Q: What does EAM (force field) give for L12 PdCo₃?
A: The volume is 12.3 Å³/atom.

Task: estimate the DFT-PBE result for AlGaSb2 in P-4m2.
Answer: volume 30.1 Å³/atom

Q: What does rSCAN give for a freestanding sheet of Sc₂Se₂Te (remark: doubtful)?
A: The electron affinity is 4.96 eV.

Task: estimate the DFT-PBE result for Nb5VN3 in Cm (+0.75% biaxial strain in the (001) plane).
Answer: longest distance from Nb to its first shell of neighbours 2.215 Å and strain normal to the (001) plane -0.625 %

Task: estimate the DFT-PBEsol result for CaSn2AsBi in P3m1.
Answer: energy of formation -0.24 eV/atom

In experiments on Cu3VS4 (P-43m), the band gap is 1.3 eV (infrared absorption edge).
Task: estimate the DFT-PBEsol result for sulvanite Cu3VS4 in P-43m.
Answer: theoretical band gap 1.04 eV

Task: estimate the DFT-r2SCAN result for MnFeF₄ in Cmmm.
Answer: net moment 0.17 μB/atom

Task: estimate the DFT-PBEsol result for HgZn₂Sn in F-43m.
Answer: volume 20.3 Å³/atom